DFT results

InGaAl2N4 [P-42m] by SevenNet-0 (machine-learned potential) → volume 12 Å³ per atom
YInN2 [P21/m], +1.5% biaxial strain in the (010) plane by PBEsol → volume 14 Å³ per atom
trirutile zinc tantalate by PBEsol → volume 11 Å³ per atom; vs experiment: ZnTa2O6 (Pbcn): volume 11.32 Å³/atom (diffraction)
tetragonal lead titanate [P4mm] by PBEsol → volume 13 Å³ per atom; vs experiment: volume 12.62 Å³/atom (298 K, diffraction)
B4NSb3 [Pmm2] by PBE → volume 15 Å³ per atom
In4Ga2P3As3 [Cm], -1.5% biaxial strain in the (001) plane by PET-MAD-S 1.6 (machine-learned potential) → volume 25 Å³ per atom
SnO2 [Fd-3m] by r2SCAN+D3(BJ) → volume 28 Å³ per atom; vs experiment: SnO2 (P42/mnm): volume 11.97 Å³/atom (diffraction)
Sr2GdAu2 [Pnnm] by PBE+U → volume 30 Å³ per atom